PET-OMat-S (machine-learned potential) gives antiperovskite tetracobalt nitride (under uniaxial strain of -1% in the [111] direction) a volume per atom of 10 A^3/atom.

SevenNet-0 (machine-learned potential) gives InGa₅P₅Sb [#156] (under biaxial strain of +2.4% in the (0001) plane) a volume per atom of 24 A^3/atom.

r2SCAN meta-GGA predicts that Cd3Mg3Se5Te [P3m1] has a volume per atom of 29 A^3/atom.

SOGGA predicts that Ru₂CoAl₄ [#166] (under uniaxial strain of -1% in the [11-20] direction) has a volume per atom of 14 A^3/atom.

MACE-MPA-0 (machine-learned potential) gives Cs₃SbTe₃ [#160] a volume per atom of 51 A^3/atom.

GFN1-xTB (tight binding) predicts that SnSi6C [P-42m] (-2.4% biaxial strain in the (001) plane) has a volume per atom of 19 A^3/atom.

r2SCAN meta-GGA gives Fr₂PI₃Br₂ [#8] a volume per atom of 47 A^3/atom.

r2SCAN meta-GGA predicts that GdRhH₆ [#166] has a volume per atom of 8 A^3/atom.

DFT (PBEsol) predicts that In₂AlAsSb₂ [#44] has a volume per atom of 30 A^3/atom.

DFT (PBEsol) gives ScGaAl3N5 [Imm2] a volume per atom of 11 A^3/atom.

PET-OMAD-S (machine-learned potential) predicts that 4H-Ag [P63/mmc] (+2% biaxial strain in the (0001) plane) has a volume per atom of 17 A^3/atom. When unstrained Ag (P63/mmc) is measured, the volume is 18.04 Å³/atom (diffraction).

DFT (PBEsol) gives MgZn₂O₃ [#119] (pressurized to 10 GPa) a volume per atom of 11 A^3/atom.